Simulation summary

crystal; symmetry; case; method; mean atomic volume [Å^3/atom]; experiment
Mo₂GaC; R3m; -; rev-vdW-DF2; 13; -
TiSiC2; P-4m2; at 6 GPa; PET-OMat-S (machine-learned potential); 12; -
TaIr₂Cu; P4/mmm; -; DFT-PBEsol; 14; -
Ca₄AsSe₂Cl; I4/mmm; -; DFT (LDA); 24; -
strontia (SrO); P6₃/mmc; input structure: wurtzite (B4); PET-OMAD-S (machine-learned potential); 20; SrO (Fm-3m): volume = 17.01 Å³/atom (diffraction)
YScAg₃; Cmcm; -; DFT-r2SCAN; 21; -
silver indium diselenide (AgInSe₂); P3m1; -; PET-OMat-S (machine-learned potential); 29; AgInSe2 (I-42d): volume = 27.27 Å³/atom (diffraction)
CsCl-type RhIn; -; -; DFT (LDA); 16; volume = 16.32 Å³/atom (diffraction)
Sc2SiS; R-3m; -; BEEF-vdW; 19; -
Sc₂IrPd; P4/mmm; -; rMS-RPBEl; 17; -
Ni₂AuGa; P4/mmm; -; WC; 13; -
Ti₄TaCo₃; P4/mmm; uniaxially strained by +0.8% along [110]; r2SCAN+rVV10; 14; -